Calculated properties

compound	space group	system	lab value	theory	remark	result
Cs4CdSc2Cl12	R-3m	-	-	rSCAN	doubtful	electron effective mass m* 2.39 m₀
cubic ScNi2Cd	Fm-3m, no. 225	-	-	RPA@r2SCAN	-	formation energy per atom -0.28 eV atom⁻¹
Y5Sc3As2P6	R-3m	-	-	HSE06	doubtful: it includes the strain energy of another functional's geometry	formation energy per atom -1.75 eV atom⁻¹
monoclinic In5GaNAs5	Cm, no. 8	-	-	TM	doubtful: it includes the strain energy of another functional's geometry	formation energy per atom -0.08 eV atom⁻¹
Cu2ZnGeSTe3	Amm2	at 6 GPa	-	AM05	-	DOS within ~0.4 eV of EF 0.293 states/eV per atom
trigonal BS	P-3m1, no. 164	-	-	r2SCAN+D3(BJ)	-	calculated density 2.583 g/cc; average nearest-neighbor distance 1.820 angstrom; cell length a 3.044 angstrom; average S-site bond length (3 nearest neighbors) 1.944 angstrom
orthorhombic AlO	Imm2, no. 44	-	-	HSE06	-	cell volume per atom 14.6 Å^3/atom
orthorhombic NbCo6Cu5	Cmmm, no. 65	-	-	PBEsol	-	DOS within ~0.4 eV of EF 1.132 states/eV per atom; spin polarization ratio near the Fermi energy -60.96 %; isotropic shear modulus μ (Hill approximation) 78.79 GPa; Young's modulus E in the Hill approximation 209.4 GPa; largest local magnetic moment (spin contribution) 1.282 Bohr magnetons; Poisson's ratio (Hill) 0.329
zinc blende GaN	F-43m, no. 216	-	C11 285 GPa (4.7 K, picosecond acoustics); GaN (F-43m): Young's modulus 293 GPa (film, Berkovich nanoindentation), C12 149 GPa (film, 515 nm, 295 K, surface Brillouin scattering), C44 157.7 GPa (film, 515 nm, 295 K, surface Brillouin scattering); GaN (P63mc): shear modulus 120 GPa (isotropic average)	vdW-DF3-opt2	-	isotropic shear modulus μ (Hill approximation) 103.2 GPa; Young's modulus E in the Hill approximation 259.8 GPa; c11 260.3 GPa; c12 139.2 GPa; c44 147.4 GPa
monoclinic TbHO2	-	-	ordered moment 8.02 μB (for Tb, at 4.2 K, by neutron diffraction, on a powder)	PBEsol	-	largest local magnetic moment (spin contribution) 5.833 Bohr magnetons
triclinic C24H20ClNO2Te2	P-1, no. 2	-	-	rVV10	doubtful	reciprocal of the direction-averaged inverse hole effective mass 6.134 m₀
Ca6SO2I6	P-31m	-	-	rVV10	-	electron effective mass m* 0.76 m₀